α-cesium chloride, +1.5% biaxial (111) strain at constant perpendicular cell length / PBE (remark: without LO-TO splitting) / highest-frequency Γ mode without LO–TO splitting: 72 cm-1; vs lab value: CsCl (Pm-3m): highest zone-centre phonon 101 cm⁻¹ (film, far-infrared transmission)
ordered Cd0.6Hg0.4S0.8Se0.2 in R3m / Stillinger-Weber (force field) (remark: without LO-TO splitting) / highest-frequency Γ mode without LO–TO splitting: 374 cm-1
Sc2BiAlO6 in R3 / r2SCAN (remark: without LO-TO splitting) / highest-frequency Γ mode without LO–TO splitting: 661 cm-1
Rb4HCl3 in P4/mmm / PBE (remark: without LO-TO splitting) / highest-frequency Γ mode without LO–TO splitting: 525 cm-1
Ni3Ag3Sn2 in Pmm2 / SevenNet-0 (machine-learned potential) (remark: without LO-TO splitting) / highest-frequency Γ mode without LO–TO splitting: 215 cm-1
In2AlAs2Sb in P3m1, under 1 GPa / PBEsol (remark: without LO-TO splitting) / highest-frequency Γ mode without LO–TO splitting: 309 cm-1
Mg2CdSnO4 in Pm / SevenNet-0+D3(BJ) (machine-learned potential) (remark: without LO-TO splitting) / highest-frequency Γ mode without LO–TO splitting: 597 cm-1
CeAsP in P4/nmm / MACE-MPA-0 (machine-learned potential) (remark: without LO-TO splitting) / highest-frequency Γ mode without LO–TO splitting: 226 cm-1